Computed values

crystal	symmetry	case	method	remark	result	measured
K₂O₄Zr	#2	-	an optimally tuned hybrid (PBE-based)	-	tuned percentage of short-range HF exchange 36.9 %; Wannier function spread (tuning orbital) 1.55 Å²	-
GeLa₃LiS₇	#173	against: water	G₀W₀@r2SCAN	-	theoretical Eg (G0W0) 3.25 eV	band gap 3.02 eV (hexagonal)
K₂Sc₆Te₉	#162	(0001) facet	r2SCAN+rVV10	-	workfunction 1.04 eV	-
sodium hexafluoroniobate(V)	#148	-	optB86b-vdW	-	theoretical density 3.29 g cm⁻³; energy above the convex hull of competing phases 42 meV atom⁻¹	-
AsS3	P4132	-	r2SCAN+rVV10	-	theoretical density 1.87 g cm⁻³; energy above the convex hull of competing phases 102 meV atom⁻¹; crystal binding energy relative to isolated atoms 3.08 eV per atom	-
SiO2	P212121	-	DFT (r2SCAN)	-	ε_STH − ε_VBM 2.16 eV; stabilisation energy of the self-trapped hole relative to the delocalised hole 0.72 eV	-
AlBeGdO₄	#62	-	hybrid DFT (HSE06)	-	theoretical energy band gap 6.21 eV	-
InTa₃W₂	#129	-	DFT (r2SCAN)	-	volume 18.2 Å³/atom	-
Zn2SnO4	P4122	-	DFT (r2SCAN)	-	formation enthalpy -1.73 eV per atom	-
Ca₄Fe₁₄O₂₅	#155	(101̄1) facet	r2SCAN+U	-	surface energy 1.11 J m-2	-
O₅Sr₂W	#62	-	hybrid DFT (HSE06)	-	formation enthalpy -2.74 eV per atom	-
BiRh	#129	(001) facet	RPBE	-	CO adsorption energy (RPBE) -0.01 eV	-
AlTi15O32	I-4m2	-	DFT (r2SCAN)	-	formation enthalpy -3.27 eV per atom	-
CoSiZr	#189	-	DFT (PBEsol)	-	elastic shear modulus 98 GPa; E-modulus 249 GPa	-
Cr₈Mn	#139	-	DFT (PBEsol)	the magnetic order is undecided	magnetization M 0.00 μB per atom	-
AsIn₄P₂Sb	#5	-	r2SCAN+rVV10	-	theoretical energy band gap 0.51 eV	-
CaF₆Sn	#148	-	DFT (r2SCAN)	-	electron density-of-states effective mass 0.77 m0; density of states effective mass of holes mdh 43.06 m0; closest approach in energy of the next band to the lowest conduction band in the vicinity of the CBM 4.21 eV; smallest principal value of the conduction-band effective mass tensor 0.77 m0; largest principal value of the conduction-band effective mass tensor 0.80 m0; magnitude of the exchange splitting of the conduction band edge 0.00 eV	-
BiNi₃Sn	#62	-	r2SCAN+rVV10	-	formation enthalpy -0.06 eV per atom	-
Sc4BiSb3	Pm-3m	-	DFT (r2SCAN)	-	elastic shear modulus 40 GPa; E-modulus 100 GPa	-
Cs3BO3	R-3c	-	DFT (r2SCAN)	-	formation enthalpy -1.99 eV per atom	-
Au₂Bi₃La₅Sb₂	#164	(011̄4) facet	DFT (r2SCAN)	on (01−14), next to La	dissociation barrier of adsorbed H₂ (r2SCAN) 0.05 eV; energy of the H₂ dissociation transition state with the r2SCAN functional -0.09 eV	-
CoGa₂Ir	#225	NM calculation	r2SCAN+rVV10	-	volume 12.7 Å³/atom	-
BaBeO₂	#122	-	DFT (r2SCAN)	-	volume 12.6 Å³/atom	-
Al₂Cl₈Ga₂HgS₁₆Zn₁₃	#81	-	hybrid DFT (HSE06)	-	theoretical SOC-corrected band gap 2.85 eV	-
Cl₄Li₄Mg₅Se₂₁Zn₁₆	#119	-	hybrid DFT (HSE06)	-	theoretical energy band gap 2.70 eV	-
BInTi	#187	(0001) facet, sites: 1	the study of adsorption in the RPA (on RPBE's orbitals and r2SCAN's structures)	-	CO adsorption energy (RPA) -0.05 eV	-
INbTe	#12	(100) facet	r2SCAN+D4	-	surface energy 0.12 J m-2	-
IMg₁₂SbTe₁₀	#115	-	r2SCAN+rVV10	-	magnetization M 0.00 μB per atom	-
Pa3AsN4	Cmcm	-	DFT (r2SCAN)	-	elastic shear modulus 48 GPa; E-modulus 131 GPa	-
calcium tungsten oxide	#60	-	DFT (r2SCAN)	-	volume 13.6 Å³/atom	CaWO4 (I41/a): volume 13.03 Å³/atom (diffraction)
Hf₂K₂O₇Sn	#62	-	hybrid DFT (HSE06)	-	theoretical lowest direct bandgap 4.82 eV; theoretical SOC-corrected band gap 4.81 eV	-
AlCaCu₂Sr	#44	(001) facet	DFT (r2SCAN)	-	surface energy 0.67 J m-2	-